Formula; Space group; Method; Mean atomic volume [A^3/atom]; expt.
ordered ZrSe0.25S0.75; P-6m2, No. 187; r2SCAN meta-GGA; 18; -
BiMgBeO2(AsO4); P21/c, No. 14; HSE06 hybrid DFT; 12; -
Ti3BeB5; Pmma, No. 51; r2SCAN meta-GGA; 9; -
diamond cubic Si; Fd-3m, No. 227; r2SCAN meta-GGA; 20; volume = 20.02 Å³/atom (300 K, diffraction)
LiIn5P4Te2; R3m, No. 160; r2SCAN meta-GGA; 28; -
YNiCu4; P-6m2, No. 187; r2SCAN meta-GGA; 14; -
MgCu6Ga6; Immm, No. 71; r2SCAN meta-GGA; 14; -
Ga2Se3; Cmc21, No. 36; vdW-DF-cx; 24; Ga2Se3 (Cc): volume = 24.56 Å³/atom (diffraction)
Ca3Fe7Si6O24; C2; r2SCAN+U; 11; -
Li2AlBS4; I-4, No. 82; r2SCAN meta-GGA; 17; -
Bi10Mo3O24; C2; HSE06 hybrid DFT; 16; -
ordered Ge0.25Si0.75; R3m, No. 160; r2SCAN+rVV10; 21; -
Tl2BaHfTe4; I-42m, No. 121; HSEsol; 35; -
MoTe3O9; P31c, No. 159; GGA-PBEsol; 14; -
Cd2SnGe3Te4Se2; R3m, No. 160; r2SCANh; 29; -
Ca3Ta2Nb4O12; Pmm2, No. 25; r2SCAN meta-GGA; 13; -
NaSi3As; R3m; r2SCAN meta-GGA; 22; -
BaCeAs2; Fd-3m, No. 227; r2SCAN+rVV10; 31; -
Rh3SnGe2; P-62m, No. 189; r2SCAN meta-GGA; 17; -
CdBe3Te4; I-42m, No. 121; r2SCAN meta-GGA; 25; -
PdPt4S5; Cccm, No. 66; r2SCAN meta-GGA; 19; -
CoSbSe; P213, No. 198; r2SCAN meta-GGA; 18; -
Cu2MoO4; P4/nbm, No. 125; r2SCAN+U; 13; -
Hf2Nb5Tc; P4/mmm, No. 123; r2SCAN meta-GGA; 18; -
Pb2SnAs2; R-3m; optB86b-vdW; 28; -
Dy4CrMn3BeB15; Pm; r2SCAN meta-GGA; 10; -
TaW2ReS8; Pmmn, No. 59; r2SCAN+rVV10; 18; -
Pd3PtAl4; I4/mmm, No. 139; r2SCAN meta-GGA; 14; -
Na3LaB2S6; P21/c, No. 14; HSE06 hybrid DFT; 23; -
Y3CP; C2/m, No. 12; r2SCAN meta-GGA; 24; -
Ba3MgAu3; C2/m; r2SCAN meta-GGA; 32; -
SrGe4O9; P321; HSE06 hybrid DFT; 13; volume = 12.60 Å³/atom (293 K, diffraction)